DFT results

DFT-LDA predicts that BiFeO3 [R3c] (remark: not the ground state) has an electronic DOS in a window of about ±0.2 eV centered on the Fermi energy of 0.612 states/eV per atom, a spin polarization around the Fermi energy of -64.68 % and a maximum atom-resolved spin moment of 2.688 μB. As measured, BiFeO3 (R3c) has an ordered moment of 3.9 μB (for Fe, give or take 0.2, including the spin that spreads onto neighbouring oxygen, at 5 K, by inelastic neutron scattering, on a single crystal).

GGA-PBE predicts that ZrTi4N5 [I4/m, tetragonal] has an electronic DOS in a window of about ±0.2 eV centered on the Fermi energy of 0.434 states/eV per atom.

rSCAN gives HfAgGe [I4/mmm, tetragonal] an electronic DOS in a window of about ±0.2 eV centered on the Fermi energy of 0.236 states/eV per atom.

GGA-PBEsol gives BiGaTe2H2 [Pmm2] an electronic DOS in a window of about ±0.2 eV centered on the Fermi energy of 0.280 states/eV per atom.

PW91 predicts that a sheet of NbOS has an electronic DOS in a window of about ±0.2 eV centered on the Fermi energy of 1.211 states/eV per atom.

GGA-PBEsol gives Sr2Hg4CdIn [R-3m, rhombohedral] (+0.8% [1-100] uniaxial strain) an electronic DOS in a window of about ±0.2 eV centered on the Fermi energy of 0.436 states/eV per atom, an E(ε) − E(0) of 0.161 meV atom⁻¹ and a tension-positive uniaxial stress of 0.272 GPa.

r²SCAN gives RuIrSi4 [P4/mmm, tetragonal] an electronic DOS in a window of about ±0.2 eV centered on the Fermi energy of 0.503 states/eV per atom.

GGA-PBEsol gives TaSF2 [P4/mmm] (+2% biaxial strain in the (001) plane) an electronic DOS in a window of about ±0.2 eV centered on the Fermi energy of 0.487 states/eV per atom, a mean Fermi speed of 4.853 10⁵ m/s and a mean biaxial stress (tension positive) of 5.128 GPa.

GGA-PBE gives B2 CoAl (cell parameters taken from CoFe) an electronic DOS in a window of about ±0.2 eV centered on the Fermi energy of 0.375 states/eV per atom and a maximum atom-resolved spin moment of 0.000 μB.

RPBE predicts that RuNiAl2 [P4/mmm, tetragonal] (biaxially strained by +2% in the (110) plane) has an electronic DOS in a window of about ±0.2 eV centered on the Fermi energy of 0.373 states/eV per atom, a mean Fermi speed of 5.008 10⁵ m/s, an E(ε) − E(0) of 11.06 meV atom⁻¹ and a mean biaxial stress (tension positive) of 6.530 GPa.

GGA-PBE predicts that Fe2MnNi [P2/m, monoclinic] (remark: not the ground state) has an electronic DOS in a window of about ±0.2 eV centered on the Fermi energy of 1.534 states/eV per atom, a mean Fermi speed of 2.272 10⁵ m/s, a spin polarization around the Fermi energy of 26.51 % and a maximum atom-resolved spin moment of 1.846 μB.

GGA-PBE predicts that BiGa [Fm-3m, cubic] has an electronic DOS in a window of about ±0.2 eV centered on the Fermi energy of 0.605 states/eV per atom and a mean Fermi speed of 12.39 10⁵ m/s.

GGA-PBE gives Ta2ZnSn [Pmmm, orthorhombic] (biaxially strained by +0.8% in the (001) plane) an electronic DOS in a window of about ±0.2 eV centered on the Fermi energy of 0.545 states/eV per atom, an E(ε) − E(0) of 2.153 meV atom⁻¹ and a mean biaxial stress (tension positive) of 2.422 GPa.

rSCAN gives LuTaSe4 [P-4m2] (remark: doubtful) an electronic DOS in a window of about ±0.2 eV centered on the Fermi energy of 0.086 states/eV per atom.

GGA-PBEsol gives Ta2Mo [P-3m1, trigonal] an electronic DOS in a window of about ±0.2 eV centered on the Fermi energy of 0.941 states/eV per atom and a mean Fermi speed of 4.599 10⁵ m/s.

GGA-PBEsol predicts that L11 PtPd (biaxially strained by -3% in the (0001) plane) has an electronic DOS in a window of about ±0.2 eV centered on the Fermi energy of 1.669 states/eV per atom, a mean Fermi speed of 3.723 10⁵ m/s, an E(ε) − E(0) of 34.64 meV atom⁻¹ and a mean biaxial stress (tension positive) of -13.98 GPa.

GGA-PBE predicts that HfTiC2 [R-3m, rhombohedral] has an electronic DOS in a window of about ±0.2 eV centered on the Fermi energy of 0.147 states/eV per atom.

r2SCAN+rVV10 gives PbSrNb2O6 [P4/mmm] (+2.4% biaxial strain in the (001) plane) an electronic DOS in a window of about ±0.2 eV centered on the Fermi energy of 0.315 states/eV per atom.

GGA-PBEsol gives EuGeN2 [P3m1, trigonal] (biaxially strained by +1% in the (0001) plane) (remark: doubtful) an electronic DOS in a window of about ±0.2 eV centered on the Fermi energy of 0.904 states/eV per atom and a spin polarization around the Fermi energy of 86.88 %.

DFT-LDA predicts that HfNbN2 [P4/mmm] has an electronic DOS in a window of about ±0.2 eV centered on the Fermi energy of 0.441 states/eV per atom and a mean Fermi speed of 8.384 10⁵ m/s.

GGA-PBEsol predicts that TiN [Fm-3m] (on the lattice of ScN) has an electronic DOS in a window of about ±0.2 eV centered on the Fermi energy of 0.533 states/eV per atom and a mean Fermi speed of 5.886 10⁵ m/s.

GGA-PBEsol predicts that AlCu [Pm-3m] has an electronic DOS in a window of about ±0.2 eV centered on the Fermi energy of 0.319 states/eV per atom and a mean Fermi speed of 8.907 10⁵ m/s.

GGA-PBE predicts that Ta2W2C3N [Fmm2] (-4.5% biaxial strain in the (001) plane, other dimensions held) has an electronic DOS in a window of about ±0.2 eV centered on the Fermi energy of 0.333 states/eV per atom, an E(ε) − E(0) of 137.4 meV atom⁻¹ and a mean biaxial stress (tension positive) of -49.56 GPa.

MS2 gives Sr2SbNbO6 [P4/mmm, tetragonal] an electronic DOS in a window of about ±0.2 eV centered on the Fermi energy of 0.147 states/eV per atom.